Calculated properties

With PBE+D3(BJ), we obtain for LiAuClI (Pmm2) a hole effective mass (harmonic mean over directions) of 0.479 mₑ.
With DFT-PBE, we obtain for ordered GaP0.5As0.25Sb0.25 (Pmm2) (remark: doubtful: the gap is so narrow that the bands may be inverted) a me* of 0.03 mₑ.
With PBE+D3(BJ), we obtain for ordered Sc0.5Al0.5BN2 (P3m1) a density of states N(E) averaged over approximately EF ± 0.2 eV of 0.442 states/eV per atom.
With PET-OMat-S (machine-learned potential), we obtain for rutile VO2 (P42/mnm) (-2% uniaxial strain along [001]) (remark: doubtful: it relaxed to a cell whose proportions differ from the given one's by over 8%) a total energy per atom referenced to zero strain of 3.276 meV atom⁻¹ and a σ_uniaxial (tensile > 0) of -4.791 GPa.
Calculations on AgGaO2 (P63/mmc) (on the lattice of AgAlO2) with mBJ yield a calculated Eg^dir of 3.478 eV. Measurements on unstrained AgGaO2 (Pna21) find a band gap of 2.2 eV (powder).
Calculations on W2MoSi6 (C222) with revTPSS (remark: doubtful: it includes the strain energy of another functional's geometry) yield a formation enthalpy of -0.51 eV/atom.
Calculations on a two-dimensional (2D) nanosheet of BiPSeTe2 with revPBE yield a me* of 0.09 mₑ.
With DFT-PBE, we obtain for CoTaSi2 (Pmmm) a density of states N(E) averaged over approximately EF ± 0.2 eV of 0.733 states/eV per atom and an average Fermi velocity of 3.432 10⁵ m/s.
With MACE-MPA-0 (machine-learned potential), we obtain for rock-salt neodymium monosulfide a longitudinal sound velocity vl (polycrystalline) of 4.646 km/s, an isotropic aggregate VS of 2.474 km/s and an elastic Debye temperature θD of 286.0 K.
With DFT-r2SCAN, we obtain for GaAl2B3N6 (P-6m2) a hole effective mass (harmonic mean over directions) of 0.530 mₑ.
With DFT-PBEsol, we obtain for ordered Ag3Ga0.5Al0.5F6 (R-3m) a calculated Eg^dir of 0.587 eV.
Calculations on BaSrPbZrO6 (F-43m) with revPBE yield a calculated Eg^dir of 2.653 eV.